First-principles data

Within r2SCAN+SOC, Fr2LuAgI2Br4 (#139) is found to have a formation energy of -1.76 eV/atom.

InGaN2 (#8) was studied in MACE-MPA-0 (machine-learned potential), where its formation energy equals -0.21 eV/atom.

Within DFT (LDA), fluorite-type platinum dialuminide (#225) is found to have a formation energy of -0.91 eV/atom. When it is measured, the formation enthalpy is -252 kJ/mol, or -0.8706 eV/atom (quoted from the de Boer and Pretorius compilations).

Sr2PtPd (#225) was studied in DFT (LDA), where its formation energy equals -0.59 eV/atom.

Within MACE-MPA-0+D3(BJ) (machine-learned potential), BiSb3STe5 (#6) is found to have a formation energy of -0.20 eV/atom.

Within MS-B86bl, MgYZr2C (#123) is found to have a formation energy of -0.30 eV/atom.

Within rev-vdW-DF2, Ta3MoGa2C2 (#156) (remark: doubtful: it includes the strain energy of another functional's geometry) is found to have a formation energy of -0.48 eV/atom.

Within r2SCAN+D4, CdLuNO (#51) is found to have a formation energy of -1.71 eV/atom.

Zr2SnN (#160) was studied in PET-OMat-S (machine-learned potential), where its formation energy equals -1.16 eV/atom.

Within PET-OMAD-S (machine-learned potential), Hf2TiAlC4 (#47) is found to have a formation energy of -0.51 eV/atom.

Within DFT (LDA), NbSn3S2Se6 (#156) (remark: doubtful: it relaxed to a cell whose proportions differ from the given one's by over 8%) is found to have a formation energy of -0.33 eV/atom.

Within RPA@r2SCAN, NbV5In2 (#139) is found to have a formation energy of -0.02 eV/atom.

AgBaOH (#129) was studied in hybrid DFT (HSE06) (remark: doubtful: it includes the strain energy of another functional's geometry), where its formation energy equals -1.14 eV/atom.

Within DFT (LDA), GaAlSe3 (R32) is found to have a formation energy of -0.63 eV/atom.

BeCd4SeTe4 (#160) was studied in PBEsol+D3(BJ) (remark: doubtful: it includes the strain energy of another functional's geometry), where its formation energy equals -0.25 eV/atom.

VPdS2 (#166) was studied in AM05, where its formation energy equals -0.69 eV/atom.

ScAlGe (Cmcm) was studied in DFT (r2SCAN), where its formation energy equals -0.65 eV/atom.

ScY2AlO6 (#12) was studied in DFT-PBEsol, where its formation energy equals -3.47 eV/atom.

lithium orthoniobate (Li3NbO4) (#121) was studied in AM05, where its formation energy equals -2.50 eV/atom.

Y4SbS3 (#139) was studied in DFT-PBEsol, where its formation energy equals -1.83 eV/atom.

InSb3SSe5 (#8) was studied in rVV10, where its formation energy equals -0.33 eV/atom.

Sr2AuO2Br (#166) was studied in AM05 (remark: doubtful: it includes the strain energy of another functional's geometry), where its formation energy equals -2.00 eV/atom.

Within hybrid DFT (HSE06), MgZr2Cu (#99) (remark: doubtful: it includes the strain energy of another functional's geometry) is found to have a formation energy of -0.09 eV/atom.

Mg2Hg2Se3Te (#156) was studied in SevenNet-l3i5 (machine-learned potential), where its formation energy equals -0.64 eV/atom.